First-principles data

Measurements on CoFe2O4 (spinel, Fd-3m) find a density of 5.3 g/cm³. Within r2SCAN, inverse spinel CoFe2O4 (Imma, no. 74) is found to have a ρ of 5.42 g/cm3 and a cohesive energy of the solid of 5.18 eV/atom.
Within r2SCAN+rVV10, Gd2CF2 (P-3m1, no. 164) is found to have a ρ of 7.93 g/cm3, an E_compound − E_competing phases of -74 meV atom⁻¹ and a cohesive energy of the solid of 6.24 eV/atom.
Within r2SCAN+U+rVV10, Ti2O3 (Immm) is found to have a maximum on-site magnetic moment of 0.63 μB and a volume magnetization μ0M of 0.00 T.
Within HSE06, InTaI6 (P-31c) is found to have a theoretical VBM–CBM gap of 0.00 eV.
Within r2SCAN, Mg2ZnNi3O6 (C2/m, no. 12) is found to have a maximum on-site magnetic moment of 1.61 μB, a volume magnetization μ0M of 0.21 T and a magnetic energy difference ΔE = E_other − EFM (lowest-energy other order) of -122 meV per magnetic atom.
Within r2SCAN+U+rVV10, RuMoBr6 (Pmm2, no. 25) is found to have a V/N of 28.0 Å³/atom.
Experimentally, MgGa2Se4 (I-4) has a band gap of 2.96 eV (defect chalcopyrite-like, tetragonal, powder, 300 K, UV-Vis-NIR diffuse reflectance). defect chalcopyrite MgGa2Se4 was studied in HSE06, where its theoretical minimum direct band gap equals 2.91 eV.
Li3Fe5S8 (P-42m) was studied in r2SCAN+rVV10 (remark: the magnetic order is undecided), where its maximum on-site magnetic moment equals 3.37 μB and its volume magnetization μ0M equals 0.00 T.
NbON (P2_1/c, no. 14) was studied in HSE06, where its theoretical VBM–CBM gap equals 1.71 eV.
Measurements on FeTiO3 (R-3) find a volume of 10.53 Å³/atom (diffraction). Within r2SCAN+U, FeTiO3 (C2/c, no. 15) is found to have a V/N of 10.8 Å³/atom.
Within HSE06, RbLi(NO3)2 (Cm, no. 8) is found to have a theoretical VBM–CBM gap of 4.69 eV.
Within PBE, Th3C2N3 (Cm) is found to have a ρ of 9.49 g/cm3, an E_compound − E_competing phases of 106 meV atom⁻¹, a cohesive energy of the solid of 7.35 eV/atom and a density of states at the Fermi level of 0.18 per eV per atom.